DFT results

[HSE06] RhV4S8 [P-1, No. 2]: calculated smallest valence-to-conduction band separation at the same k-point = 1.03 eV
[HSE06] tetragonal praseodymium vanadate [I4_1/amd, No. 141] (remark: 4f levels left out): calculated smallest valence-to-conduction band separation at the same k-point = 4.53 eV [observed: band gap = 3.06 eV (optical absorption)]
[HSE06] PbCu2TiS4 [P3_121, No. 152]: calculated smallest valence-to-conduction band separation at the same k-point = 2.30 eV, calculated Eg^SOC = 1.90 eV, volumetric mass density = 4.86 g cm⁻³, energy relative to the most stable decomposition products = 60 meV/atom
[HSE06] Ba3ScBi3 [Cmce, No. 64]: calculated smallest valence-to-conduction band separation at the same k-point = 1.24 eV, calculated Eg^SOC = 0.92 eV
[HSE06] CuAsO3 [R-3, No. 148]: calculated smallest valence-to-conduction band separation at the same k-point = 0.90 eV
[HSEsol] PbIn32Sn8S31 [R3, No. 146]: calculated smallest valence-to-conduction band separation at the same k-point = 1.47 eV, calculated Eg^SOC = 1.26 eV, volumetric mass density = 5.06 g cm⁻³, energy relative to the most stable decomposition products = 18 meV/atom
[HSE06] Mg2ScO2(BO3) [P2/m, No. 10]: calculated smallest valence-to-conduction band separation at the same k-point = 5.18 eV
[HSE06] Ba3Ir2O9 [R-3m, No. 166]: calculated smallest valence-to-conduction band separation at the same k-point = 1.97 eV
[HSE06] Na2SiO3 (disodium metasilicate) [Cmc2_1, No. 36]: calculated smallest valence-to-conduction band separation at the same k-point = 5.79 eV
[r²SCAN+rVV10] ordered ZnBe2Se0.5S2.5 [Cm, No. 8]: calculated smallest valence-to-conduction band separation at the same k-point = 3.46 eV
[HSE06] Mg3Zn3PdO8 [R-3m]: calculated smallest valence-to-conduction band separation at the same k-point = 3.96 eV, calculated Eg^SOC = 3.44 eV
[HSE06] Tl2Cd7Te10 [C2, No. 5]: calculated smallest valence-to-conduction band separation at the same k-point = 0.97 eV
[HSE06] needle-like strontium hafnium selenide [Pnma, No. 62]: calculated smallest valence-to-conduction band separation at the same k-point = 0.89 eV, calculated Eg^SOC = 0.82 eV
[HSE06] Mg3WN4 [Pmn2_1, No. 31]: calculated smallest valence-to-conduction band separation at the same k-point = 4.46 eV, calculated Eg^SOC = 4.45 eV, volumetric mass density = 5.04 g cm⁻³, energy relative to the most stable decomposition products = 28 meV/atom
[HSE06] Sn2GeN4 [Fd-3m, No. 227]: calculated smallest valence-to-conduction band separation at the same k-point = 2.03 eV, calculated Eg^SOC = 2.03 eV
[HSE06] HgGeF6 [R-3, No. 148]: calculated smallest valence-to-conduction band separation at the same k-point = 4.98 eV
[r²SCANh] Ag3AsSe4 [I-42m, No. 121]: calculated smallest valence-to-conduction band separation at the same k-point = 0.68 eV, calculated Eg^SOC = 0.60 eV, volumetric mass density = 5.68 g cm⁻³, energy relative to the most stable decomposition products = 24 meV/atom
[r²SCAN+U+rVV10] NaNi2CoO4 [Cmmm]: calculated smallest valence-to-conduction band separation at the same k-point = 3.00 eV
[r²SCAN+U+rVV10] La3MoO6 [R-3, No. 148]: calculated smallest valence-to-conduction band separation at the same k-point = 2.86 eV
[HSE06] GaReO4 [C2/m, No. 12]: calculated smallest valence-to-conduction band separation at the same k-point = 1.13 eV, volumetric mass density = 8.60 g cm⁻³, energy relative to the most stable decomposition products = 30 meV/atom
[HSE06] LiScSiO4 [Pnma]: calculated smallest valence-to-conduction band separation at the same k-point = 6.65 eV
[HSE06] BaMn2Bi2 [P-3m1]: calculated smallest valence-to-conduction band separation at the same k-point = 1.05 eV
[HSE06+D3] Mg3RuI8 [P63mc]: calculated smallest valence-to-conduction band separation at the same k-point = 2.92 eV, volumetric mass density = 5.36 g cm⁻³, energy relative to the most stable decomposition products = -6 meV/atom
[r²SCANh] Pb5O8 [C2/m]: calculated smallest valence-to-conduction band separation at the same k-point = 2.27 eV, calculated Eg^SOC = 1.96 eV, volumetric mass density = 8.84 g cm⁻³, energy relative to the most stable decomposition products = 29 meV/atom [observed: Pb5O8 (phase not stated): density = 9.514 g/cm³ (tetragonal)]